Cu1 P1 Sr1 (space group P-6m2, #187) by DFT-LDA => formation energy -0.88 eV per atom
Pd1 S3 Si1 (space group C2/m, #12) by DFT-LDA => mean atomic volume 19.3 A^3/atom
Lu2ScZrP4 (space group P2/m) by r2SCAN meta-GGA => calculated density 6.435 g/cm³, mean nearest-neighbour (NN) spacing 2.683 Å, cell length a 6.609 Å, lattice parameter b 3.812 Å, c 6.621 Å, angle between the a and c axes of the conventional cell 109.3 degrees
Br4 In2 Se1 (space group I4/mmm, #139) by r²SCAN+SOC => mean atomic volume 34.9 A^3/atom
CaPtIn2 (space group Cmcm) by HSE06 hybrid DFT => calculated energy gap 0.00 eV [experiment: band gap 0 eV (metallic, no gap)]
Al2 Co1 Cu1 Ni1 (space group P3m1, #156) by HISS => mean atomic volume 12.8 A^3/atom
Be2STe (space group I-42d), +2.4% biaxial strain in the (001) plane by PET-OMat-S (machine-learned potential) => E_strained − E_unstrained 7.637 meV/atom, mean in-plane stress σ_∥ (positive = tensile) 2.743 GPa
Mg1 S3 Te2 Zn4 (space group Imm2, #44), uniaxial strain ε = -2% along [100] by DFT (PBEsol) (remark: doubtful) => mean electronic dielectric constant ε_∞ 6.857, zero-frequency electronic refractive index (directional average) 2.619
Mg1 Sn2 Y1 (space group P4/mmm, #123) by HISS => bulk modulus B_0 61 GPa
SrAg2Al (space group R3m) by r2SCAN meta-GGA => mean atomic volume 25.4 A^3/atom
CsRbTe (space group P4/nmm) by HSE06 hybrid DFT => calculated E_g^dir 2.629 eV
C1 N1 Ta1 Zr1 (space group Pmm2, #25), in the HfZrCN lattice by DFT (PBEsol) => DOS within ~0.2 eV of E_F 0.233 states/eV per atom
Ni3 Pb1 (space group P63/mmc, #194) by MACE-MPA-0 (machine-learned potential) => wavenumber of the lowest-lying optical phonon at the Brillouin zone centre (negative if imaginary) 64.67 1/cm
Ga1 H4 In1 Rb2 (space group Amm2, #38), in the K2InGaH4 lattice by HSE06 hybrid DFT => calculated E_g^dir 1.821 eV
O7 Sc2 Sn1 Ti1 (space group Cm, #8) by r2SCAN meta-GGA => mean atomic volume 13.8 A^3/atom
In1 Sn1 (space group Pm-3m, #221) by GW (G0W0@PBEsol) => DOS within ~0.2 eV of E_F 0.478 states/eV per atom, average Fermi velocity 13.89 10⁵ m/s